Computed values

compound; space group; case; theory; remark; result; experiment
CoFe; R-3m; -; DFT-r2SCAN; -; total magnetic moment per atom 2.25 μB per atom; CoFe (ordered CsCl type, Pm-3m): saturation moment per atom = 2.5 μB (298 K, atomically ordered, approximate value)
TiSnBa2O6; P4/mmm, #123; -3% biaxial strain parallel to (001); PET-MAD-S 1.6 (machine-learned potential); -; "energy relative to the unstrained structure 27.01 meV per atom; mean in-plane normal stress in the tension-positive convention -11.37 GPa"; -
BaFe2S3; Cmcm; -0.75% uniaxial strain along [100]; DFT-PBE; doubtful; "cell length a 8.689 Å; b-axis length 10.76 Å; cell parameter along the c axis 5.183 Å; ρ_calc 4.734 g/cm³; average nearest-neighbor distance 2.349 Å; shortest Fe–X distance (X in the first shell) 2.168 Å"; BaFe2S3 (Cmcm): a = 8.795, b = 11.244, c = 5.292 Å (powder XRD at room temperature, on the paper's own axes)
CuAgCo2; R3m, #160; +1% biaxial strain parallel to (0001); DFT-PBEsol; -; "cell length a 2.623 Å; cell parameter along the c axis 25.16 Å; ρ_calc 9.613 g/cm³; average nearest-neighbor distance 2.472 Å; shortest Cu–X distance (X in the first shell) 2.518 Å; longest Cu–X distance (X = first-shell neighbor) 2.721 Å"; -
ferroelectric orthorhombic ZrO2; -; +1.2% uniaxial deformation along [100]; DFT-r2SCAN; -; atomic volume 11.5 Å³/atom; unstrained ZrO2 (Pca21): volume = 11.28 Å³/atom (diffraction)
CoLi2Se2; P-4m2, #115; -; DFT-PBEsol; not the ground state; "ρ_calc 4.052 g/cm³; average nearest-neighbor distance 2.447 Å; cell length a 3.958 Å; cell parameter along the c axis 6.037 Å; mean distance between the cobalt site and the 4 closest atoms 2.418 Å"; -
AlIn5P4As2; Cm, #8; +2% biaxial strain parallel to (001); PBE+D3(BJ); -; calculated direct gap E_g,dir 0.316 eV; -
MnP-type FeAs; Pnma, #62; +1.5% biaxial strain parallel to (100); SevenNet-l3i5 (machine-learned potential); -; "energy relative to the unstrained structure 1.464 meV per atom; mean in-plane normal stress in the tension-positive convention 1.052 GPa"; -